DFT results

Au2 Bi1 In1 Sb1 Sn1 (P-4m2, tetragonal) was studied in DFT (LDA) (remark: doubtful: it includes the strain energy of another functional's geometry), where its ΔH_mix relative to Au2InSn2Sb (P-4m2) and Au2InBi2Sb (P-4m2) equals -2.798 meV/atom.
BaTeS2 (P4mm) was studied in DFT-HSE06, where its computed band gap E_g equals 0.00 eV.
Within DFT-r2SCAN, Al2 Co7 (P-3m1, trigonal) is found to have a lowest q = 0 optical phonon frequency ν_opt (minus sign if imaginary) of 140.7 1/cm.
In1 Na1 Se2 (P-3m1, trigonal) (biaxially strained by -3% in the (0001) plane) was studied in DFT-PBEsol, where its computed smallest direct gap equals 1.171 eV.
AgPS (Pnma) was studied in optB88-vdW (remark: doubtful: it includes the strain energy of another functional's geometry), where its formation enthalpy equals -0.17 eV atom⁻¹.
Within HISS, Be2 S1 Se1 (I-42d, tetragonal) (pressure: 12 GPa) is found to have a computed smallest direct gap of 3.881 eV.
Mg1 Sc2 Zn1 (Cmmm, orthorhombic) was studied in DFT-HSE06, where its electronic DOS in a window of about ±0.4 eV centered on the Fermi energy equals 0.652 states/eV per atom.
Within DFT-r2SCAN, Ba1 K4 Se2 Sn1 Te2 (Pm, monoclinic) (remark: without LO-TO splitting) is found to have a highest-frequency Γ mode without LO–TO splitting of 233 1/cm.
Al2 B1 Ga1 P4 (Pm, monoclinic) was studied in DD-r²SCANH, where its computed smallest direct gap equals 1.851 eV.
Cs1 K1 S1 Se1 (P3m1, trigonal) was studied in DFT-PBEsol, where its lowest q = 0 optical phonon frequency ν_opt (minus sign if imaginary) equals 68.00 1/cm, its mean electronic dielectric constant ε_∞ equals 3.501, its orientation-averaged phonon thermal conductivity at 300 K equals 0.721 W/m·K, its phonon thermal conductivity κ_ph in the plane normal to c at 300 K equals 0.768 W/m·K, its c-axis lattice thermal conductivity at 300 K equals 0.626 W/m·K and its directionally averaged lattice thermal conductivity at 300 K without isotope scattering equals 0.721 W/m·K.
Au2 Cu1 Ge4 La2 Pt1 (C222, orthorhombic) was studied in DFT-r2SCAN, where its mean nearest-neighbour (NN) distance of platinum for a coordination number of 4 equals 2.589 Å.
Experiment gives MoP (P-6m2) a Debye temperature of 573 K (hexagonal WC-type, single crystal, calorimetric, specific heat). Within DFT-r2SCAN, MoP (P-6m2) is found to have a c33 of 513.4 GPa, a c44 of 173.9 GPa, a VRH Poisson's ratio of 0.239, an isotropic aggregate V_P of 7.613 km/s, a speed of sound (shear waves, polycrystal) of 4.460 km/s and a Debye temperature Θ_D from the average sound velocity of 604.7 K.
Al2 Li1 Pd1 (Fm-3m, cubic) was studied in MS0, where its electronic DOS in a window of about ±0.2 eV centered on the Fermi energy equals 0.220 states/eV per atom and its mean Fermi velocity ⟨v_F⟩ equals 10.95 10⁵ m/s.
Within HSEsol, Al4 Ga1 P1 Sb4 (R3m, rhombohedral) is found to have a computed band gap E_g of 0.75 eV.
Within DFT-r2SCAN, C2 S1 Zr3 (P63/mmc, hexagonal) is found to have a mean atomic volume of 14.7 Å3/atom.
Within PET-OMAD-S (machine-learned potential), Cl6 Cs2 Li1 Rh1 (P-3m1, trigonal) is found to have a mean atomic volume of 26.3 Å3/atom.
Within r²SCAN-L, Au4 Sn1 (I4/m, tetragonal) (remark: doubtful: it includes the strain energy of another functional's geometry) is found to have a formation enthalpy of 0.01 eV atom⁻¹.
B2 nickel monoaluminide (Pm-3m, cubic) (+1% strain applied along the [110] axis) was studied in PET-MAD-S 1.6 (machine-learned potential), where its total energy per atom referenced to zero strain equals 0.651 meV/atom and its σ_uniaxial (tensile > 0) equals 1.807 GPa.
Na1 O6 Pb1 Sc1 Ti1 (R3, rhombohedral) was studied in DFT-r2SCAN, where its mean atomic volume equals 12.1 Å3/atom.
AuAgCl6 (R-3) (-0.5% biaxial strain in the (0001) plane) was studied in DFT-PBEsol, where its mean atomic volume equals 23.5 Å3/atom.
Within PET-OMat-S (machine-learned potential), N3 Nb1 Ti2 (Immm, orthorhombic) is found to have a VRH shear modulus G of 139.3 GPa, a Young's modulus (Voigt–Reuss–Hill average) of 358.5 GPa, a VRH Poisson's ratio of 0.286, an isotropic aggregate V_P of 8.585 km/s, a speed of sound (shear waves, polycrystal) of 4.697 km/s and a Debye temperature Θ_D from the average sound velocity of 721.2 K.
Cd3 Se2 Te3 Zn2 (R3m, rhombohedral) (biaxially strained by +0.75% in the (0001) plane) was studied in Stillinger-Weber (force field), where its mean atomic volume equals 29.5 Å3/atom.
Within SevenNet-0 (machine-learned potential), Cs1 Li2 Sb1 (Pmmn, orthorhombic) is found to have a bulk modulus B of 14 GPa.
Measurements on TiNi2Ga (Fm-3m) find a volume of 12.71 Å³/atom (diffraction). Heusler TiNi2Ga (Fm-3m) was studied in WC, where its mean atomic volume equals 12.4 Å3/atom.